First-principles data

Crystal; Symmetry; Case; Method; Remark; Maximum zone-center phonon frequency (no LO-TO splitting) [cm^-1]; measured
Li2O; Pn-3m; -; PBE+SOC; without LO-TO splitting; 727; Li2O (antifluorite, Fm-3m): highest zone-centre phonon 520 cm⁻¹ (powder, Raman spectroscopy)
Na2HgO2; I4/mmm; +2.4% biaxial strain in the (001) plane; DFT (PBE); without LO-TO splitting; 603; -
h-boron nitride; P63/mmc, no. 194; +2% uniaxial strain along [1-100], other dimensions held; GFN1-xTB (tight binding); without LO-TO splitting; 1209; unstrained BN (hexagonal, AA' stacking, P63/mmc): highest zone-centre phonon 1367 cm⁻¹ (infrared spectroscopy)
GaIn2PAs2; Cm, no. 8; -1% biaxial strain in the (001) plane; SevenNet-l3i5 (machine-learned potential); without LO-TO splitting; 335; -
Zn2NCl; P3m1, no. 156; -; PET-MAD-S 1.6+D3(BJ) (machine-learned potential); without LO-TO splitting; 639; -
Zn3MgS2Se2; P3m1, no. 156; -0.75% uniaxial strain along [0001]; MACE-MPA-0 (machine-learned potential); without LO-TO splitting; 349; -
CaBaSi4; P2/m, no. 10; -; PET-OMAD-S (machine-learned potential); without LO-TO splitting; 433; -
monoclinic argentic oxide; -; -0.8% biaxial strain in the (001) plane; DFT (PBE); without LO-TO splitting; 517; -